Computed values

Ag1 Ba1 Ge1 Li1 Se4 (I-4), neutral missing lithium atom (v_{Li}), 32-atom supercell, referenced to the pure elements by PET-OMat-S (machine-learned potential) → defect formation enthalpy ΔHf 2.10 eV
Mg3 Mn1 O6 Zn2 (P3m1), neutral magnesium on the zinc site (Mg_{Zn}) (site 2 of 2), 36 atoms per supercell by DFT (r2SCAN) (remark: not the ground state) → mean density of states in a window of roughly ±0.4 eV centred on EF 0.021 states/eV per atom, DOS spin polarization near EF 65.10 %, total spin moment per cell 14.99 Bohr magnetons, highest spin moment of any atom 3.954 Bohr magnetons
Ge1 Si1 (11-20) (P3m1), 3.9 Å thick hydrogen-passivated film by HSE06@PBE → computed direct band gap 2.830 eV
Al4 Ni3 Pt1 (P4/mmm), copper-on-nickel substitution (Cu_{Ni}) (site 1 of 2), 1/12 substitution by DFT (PBE) → mean density of states in a window of roughly ±0.4 eV centred on EF 0.384 states/eV per atom
Al1 Cu2 Ga1 O4 (P-6m2) by DFT (PBE) → computed widest gap in the density of states around EF 1.089 eV, computed HOMO-LUMO gap 1.089 eV; vs experiment: CuAl0.5Ga0.5O2 (alloy, R-3m): band gap 2.84 eV (optical absorption)
Co4Pd (Immm) by PW91 → mean density of states in a window of roughly ±0.2 eV centred on EF 1.091 states/eV per atom, DOS spin polarization near EF -74.13 %, highest spin moment of any atom 1.796 Bohr magnetons
Mo1 Se3 Te1 W1 (P3m1), iodine-on-selenium substitution (I_{Se}) (site 6 of 6), x_I = 5.56% by rev-vdW-DF2 (remark: doubtful) → lattice parameter c 26.64 Å
Cd1 Mg1 O4 Zn2 (010) (Amm2), film 7.9 angstroms in thickness by PBE+D3 → VBM depth below vacuum 5.55 eV
Si2N2O (Cmc21), P substituting for O, 25% P by DFT (PBEsol) → total spin moment per cell 1 Bohr magnetons, highest spin moment of any atom 0.343 Bohr magnetons
Se1 Te2 Zn3 (P3m1) by DFT (PBEsol) → unit-cell parameter a 4.194 Å, lattice parameter c 20.50 Å
B1 strontia (110), film 9.1 angstroms in thickness by DFT (r2SCAN) → conduction band minimum below the vacuum level 1.08 eV; vs experiment: SrO (Fm-3m): electron affinity 1 eV
parascandolaite (potassium magnesium trifluoride), copper-on-magnesium substitution (Cu_{Mg}), 1/7 substitution by PBE+U+D3 → total spin moment per cell 1 Bohr magnetons, highest spin moment of any atom 0.838 Bohr magnetons